DFT results

We ran PBEsol on TaGe (I-4m2) and found that its volume is 17.5 Å³/atom.
We ran PET-MAD-S 1.6 (machine-learned potential) on monoclinic Al2ScIn3N6 (C2, no. 5) and found that its volume is 10.9 Å³/atom.
When tetragonal WCu (P4/nmm, no. 129) is calculated with PBEsol, the volume is 13.9 Å³/atom.
When NiCoO2 (R-3m) (+1.5% biaxial strain in the (0001) plane) is calculated with PBEsol, the volume is 9.5 Å³/atom.
We ran MACE-MPA-0 (machine-learned potential) on trigonal In2GaP2As (P3m1, no. 156) and found that its volume is 25.7 Å³/atom.
We ran PET-OMat-S (machine-learned potential) on Th2Cu (I4/mcm) and found that its volume is 25.7 Å³/atom. Experimentally, Th2Cu (I4/mcm) has a volume of 26.00 Å³/atom (diffraction).
We ran PBE+D3(BJ) on WMoS2Te2 (P-6m2) (at 6 GPa) and found that its volume is 18.8 Å³/atom.
We ran GFN1-xTB (tight binding) on NbSi4C3Ge2 (P3m1) (at 3 GPa) and found that its volume is 13.7 Å³/atom.
When rhombohedral Ga5InN6 (R3, no. 146) is calculated with r2SCAN, the volume is 12.1 Å³/atom.
When tetragonal CsP4F13 (I-4, no. 82) (-0.75% uniaxial deformation along [001]) is calculated with SevenNet-l3i5 (machine-learned potential), the volume is 17.6 Å³/atom.
When V2O5 (Pbam) is calculated with PET-OMAD-S (machine-learned potential), the volume is 14.0 Å³/atom. As measured, V2O5 (Pmmn) has a volume of 12.91 Å³/atom (diffraction).
When orthorhombic CsCu2Br3 (Cmcm, no. 63) is calculated with PBE+D3 (remark: doubtful: it relaxed to a cell whose proportions differ from the given one's by over 8%), the volume is 29.6 Å³/atom. In the lab, CsCu2Br3 (Cmcm) shows a volume of 29.52 Å³/atom (diffraction).
We ran SevenNet-0 (machine-learned potential) on Mn3Ir (P63/mmc) (+4.5% uniaxial strain along [1-100]) and found that its volume is 11.8 Å³/atom.
When rhombohedral ordered Cd0.4Zn0.6Se0.2Te0.8 (R3m, no. 160) (1.5 GPa) is calculated with PET-MAD-S 1.6+D3(BJ) (machine-learned potential), the volume is 28.4 Å³/atom.
We ran MACE-MPA-0 (machine-learned potential) on ZnScAlO4 (R3m) (at 4 GPa) and found that its volume is 10.9 Å³/atom.
We ran rev-vdW-DF2 on trigonal ordered TlGaSe1.5Te0.5 (P3m1, no. 156) and found that its volume is 29.3 Å³/atom.
We ran MACE-MPA-0 (machine-learned potential) on FeB-type titanium monosilicide (Pnma, no. 62) (+1.6% uniaxial deformation along [001]) and found that its volume is 14.8 Å³/atom.
When rhombohedral ordered In0.5Ga1.5O3 (R3, no. 146) (+2.4% uniaxial deformation along [0001]) is calculated with GFN1-xTB (tight binding), the volume is 11.2 Å³/atom.
We ran PET-OMat-S (machine-learned potential) on PtCdGa4Bi4 (C222) (at 4.5 GPa) and found that its volume is 24.4 Å³/atom.
We ran PBEsol on wurtzite cadmium telluride and found that its volume is 33.9 Å³/atom. In the lab, CdTe (F-43m) shows a volume of 34.01 Å³/atom (diffraction).
When rhombohedral ordered In2Si0.5Ge1.5O7 (R-3m, no. 166) (-1% uniaxial deformation along [1-100]) is calculated with PBE, the volume is 10.6 Å³/atom.
We ran optB86b-vdW on tetragonal CuZn2ScSe4 (I-42m, no. 121) ((001)-plane biaxial strain: -3%) and found that its volume is 23.2 Å³/atom.
We ran LDA on orthorhombic AgNO2 (silver nitrite) (Imm2, no. 44) and found that its volume is 12.2 Å³/atom. When it is measured, the volume is 14.10 Å³/atom (diffraction).
When Hf3AlN (Cmcm) (+1.5% biaxial strain in the (001) plane) is calculated with PBE, the volume is 17.1 Å³/atom.